{"compound": "(110) RuRh2CoAl4 surface", "space_group": "P4mm", "system": "10.4 Å film", "method": "DFT (PBEsol)", "density of states within about 0.2 eV of the Fermi level [states/eV per atom]": 0.551}
{"compound": "zinc-blende HgSe", "space_group": "F-43m", "system": "(110) surface, 10.9 Å film", "method": "r2SCAN meta-GGA", "mean distance to the nearest neighbour [Å]": 2.632, "distance between the film's outermost nuclei [Å]": 9.140, "shortest distance between two atoms [Å]": 2.612}
{"compound": "PtS", "system": "thin film exposing the (101) face, about 9 Å thick, with O for the outermost S", "method": "SCAN", "ionization energy [eV]": 5.40}
{"compound": "(11-20) GaAlP2 surface", "space_group": "P3m1", "system": "9.6 Å film", "method": "r2SCAN meta-GGA", "surface energy [J/m2]": 0.88}
{"compound": "(11-20) wurtzite AlP surface", "space_group": "P63mc", "system": "9.7 Å film", "method": "PBE+D3", "remark": "doubtful: it includes the strain energy of another functional's geometry", "surface energy [J/m2]": 1.03}
{"compound": "CaO", "system": "thin film exposing the (001) face, about 14 Å thick, with Mg for the outermost Ca", "method": "DFT (PBEsol)", "mean distance to the nearest neighbour [Å]": 2.234, "height between the outermost atoms [Å]": 11.65, "distance from a replaced site to the nearest atom of the rest of the film [Å]": 2.088}
{"compound": "(10-10) SnC surface", "space_group": "P63mc", "system": "6.2 Å film, hydrogen-capped", "method": "vdW-DF-C09", "electron affinity [eV]": 2.28}
{"compound": "IrCoCu2Al4", "space_group": "P4mm", "system": "Ge substituting for Al (next to 4 Cu and 4 Ir), 25% Ge", "method": "DFT (PBEsol)", "lattice constant a [Å]": 2.904, "lattice constant c [Å]": 12.33, "mean distance from the doped site to its 8 nearest neighbours [Å]": 2.672, "change in volume per atom [%]": 3.007}
{"compound": "(11-20) Si2CGe surface", "space_group": "P3m1", "system": "7.0 Å film", "method": "optB88-vdW", "electron affinity [eV]": 4.42}
{"compound": "CuPt-ordered Ga2PAs", "system": "substitutional sulfur impurity at the phosphorus site (S(P)), 14.3% S", "expt.": "undoped Ga2PAs (alloy, F-43m): band gap = 2.0 eV (300 K)", "method": "r2SCAN meta-GGA", "calculated widest gap near the Fermi level [eV]": 0.962, "calculated gap between filled and empty levels [eV]": 0.000}
{"compound": "AuCuSnBi", "space_group": "P3m1", "system": "(11-20) surface, 4.4 Å film", "method": "DFT (PBE)", "surface energy [J/m2]": 0.46}
{"compound": "WMoSe2Te2", "space_group": "P-6m2", "system": "substitutional tantalum impurity at the molybdenum site (Ta(Mo)), 1 in 4", "method": "PET-MAD-S 1.6 (machine-learned potential)", "remark": "doubtful: it includes the strain energy of another functional's geometry", "substitution energy [eV]": -0.32}
{"compound": "β-Si3N4", "space_group": "P63/m", "system": "(0001) surface, 7.3 Å film", "expt.": "Si3N4 (amorphous): electron affinity = 2.1 eV", "method": "PW91", "electron affinity [eV]": 3.97}
{"compound": "(010) InAlPAs surface", "space_group": "Cc", "system": "8.2 Å film", "method": "RPBE", "electron affinity [eV]": 3.75}
{"compound": "Sr3Ta2NbO9", "space_group": "P-3m1", "method": "DFT (PBE)", "calculated band gap [eV]": 0.00}
{"compound": "FeGa3", "space_group": "P42/mnm", "method": "DFT (PBE)", "calculated smallest direct gap [eV]": 0.665}
{"compound": "TiSi", "space_group": "Cmmm", "system": "(010) surface, 12.5 Å film", "method": "revPBE", "work function [eV]": 3.43}
{"compound": "ZrPbSiO6", "space_group": "P2", "method": "HSE06 hybrid DFT", "calculated band gap [eV]": 3.83}
{"compound": "Ga2AlAs3", "space_group": "P3m1", "system": "substitutional iron impurity at the gallium site (Fe(Ga)) (site 1 of 2), 1 in 8", "method": "MACE-MPA-0 (machine-learned potential)", "substitution energy [eV]": 1.60}
{"compound": "Ti2MoWSi8", "space_group": "C222", "method": "DFT (PBEsol)", "density of states within about 0.4 eV of the Fermi level [states/eV per atom]": 0.360, "energy of mixing from TiWSi4 and TiMoSi4 in the F222 structure [meV/atom]": -0.266}
{"compound": "(11-20) CuPt-ordered GaAlAs2 surface", "system": "16.1 Å film", "method": "HSE06@PBE", "electron affinity [eV]": 3.94}
{"compound": "In3Al5P8", "space_group": "Cm", "system": "substitutional germanium impurity at the phosphorus site (Ge(P)) (site 8 of 8), 1 in 16", "method": "DFT (PBEsol)", "substitution energy [eV]": 1.86}
{"compound": "(110) MoNiSi surface", "space_group": "F-43m", "system": "4.0 Å film", "method": "DFT (PBE)", "work function [eV]": 4.59}
{"compound": "Hf2MnCo", "space_group": "P4/mmm", "system": "(110) surface, 6.6 Å film", "method": "DFT-LDA", "remark": "doubtful: it includes the strain energy of another functional's geometry", "surface energy [J/m2]": 2.83}
{"compound": "Cu6GaSn", "space_group": "P-6m2", "system": "Hg substituting for Ga, 1 in 6", "method": "r2SCAN meta-GGA", "lattice constant a [Å]": 5.355, "lattice constant c [Å]": 4.263, "mean distance from the doped site to its 12 nearest neighbours [Å]": 2.741, "change in volume per atom [%]": 0.953}
{"compound": "(110) CsCl-type CoSi surface", "system": "11.7 Å film", "method": "DFT (PBEsol)", "density of states within about 0.2 eV of the Fermi level [states/eV per atom]": 0.640, "spin polarisation near the Fermi level [%]": -15.39, "largest spin moment on one atom [μB]": 0.562}
{"compound": "WMoS3Se", "space_group": "Cm", "system": "nanosheet, 2 layers", "method": "r2SCAN+D3(BJ)", "mean distance to the nearest neighbour [Å]": 2.419, "height between the outermost atoms [Å]": 9.577, "mean spacing of the layers [Å]": 6.311}
{"compound": "(100) α-cristobalite SiO2 surface", "system": "10.1 Å film", "expt.": "SiO2 (phase not stated): mean surface energy = 0.307 J/m² (silica)", "method": "non-SCC DFTB (tight binding)", "surface energy [J/m2]": 1.06}
{"compound": "(10-10) 4H-SiC surface", "system": "5.3 Å film, hydrogen-capped", "expt.": "bulk SiC (3C, F-43m): smallest direct gap = 6.0 eV (298 K)", "method": "HSE06 hybrid DFT", "calculated smallest direct gap [eV]": 4.230}
{"compound": "Nb2AsP", "space_group": "Imm2", "method": "DFT (PBE)", "remark": "doubtful: it includes the strain energy of another functional's geometry", "formation energy [eV/atom]": -0.84}
{"compound": "rutile GeO2", "space_group": "P42/mnm", "expt.": "a = 4.39, c = 2.86 Å (rutile)", "method": "DFT (PBEsol)", "lattice constant a [Å]": 4.426, "lattice constant c [Å]": 2.886}
{"compound": "(10-10) K2Pb2Si2O7 surface", "space_group": "P-3", "system": "5.0 Å film", "method": "DFT (PBEsol)", "ionization energy [eV]": 4.78}